Computed values

According to DFT-PBE, paraelectric SnPS3 has a mean atomic volume of 24.3 A^3/atom. When SnPS3 (P21/c) is measured, the volume is 22.66 Å³/atom (diffraction).

At the SevenNet-l3i5 (machine-learned potential) level, monoclinic Sn2Pb2S3Se (Cm) shows a heat of formation of -0.48 eV/atom.

According to GW (G₀W₀@PBE), wurtzite GaN (P63mc) (-0.5% biaxial strain in the (0001) plane) has a computed Eg of 3.16 eV. In the lab, unstrained GaN (2H, P63mc) shows a band gap of 3.39 eV (300 K).

At the Stillinger-Weber (force field) level, rhombohedral Zn3Hg2S4Se (R3m) shows a G_Hill of 29.26 GPa, a Young's modulus E in the Hill approximation of 78.29 GPa, a C11 of 121.8 GPa, a C12 of 59.64 GPa, a C13 of 57.65 GPa and a C33 of 130.5 GPa.

According to PET-OMat-S (machine-learned potential), trigonal Mo2NbTaC2 (P3m1) has a frequency of the lowest Γ-point optical mode (negative values denote imaginary frequencies) of 62.38 cm-1.

At the DFT (LDA) level, RuCoNi2Al4 (R-3m) (+0.8% biaxial strain in the (0001) plane) shows a computed Eg of 0.00 eV.

According to DFT-PBE, cubic Ni2Mo3Si (Fd-3m) has a magnetization M of 0.00 μB per atom.

At the DFT-PBE level, rhombohedral FePr2S4 (R-3m) shows a cell parameter a of 8.006 Å and a c of 19.63 Å.